Computed values

| Formula | Space group | System | Method | Remark | Result | experiment |
|---|---|---|---|---|---|---|
| orthorhombic Ti₂ZnSi | Pmmm, No. 47 | (110) facet, 6.7 Å slab | PET-MAD-S 1.6 (machine-learned potential) | - | surface energy γ 1.9 J/m2 | - |
| rhombohedral Hf₃Ge₃N₈ | R3, No. 146 | C substitutional on N (next to 3 Hf), x_C = 12.5% | DFT (PBEsol) | doubtful | total spin moment per cell 0.480 μB; max. atomic spin moment m_s 0.131 μB | - |
| H2CdO2 | P-3m1 | neutral Cd vacancy, 30-atom cell | hybrid DFT (HSE06) | - | calculated maximum gap around the Fermi energy 2.539 eV; calculated HOMO-LUMO gap 0.466 eV; total spin moment per cell 2 μB; max. atomic spin moment m_s 0.274 μB | H2CdO2 (P-3m1): band gap = 4.45 eV (nanostructure, 40 nm, optical absorption) |
| zinc-blende CdS | - | - | GLLB-SC | - | calculated energy gap 2.4 eV | band gap = 2.5 eV (cubic, direct) |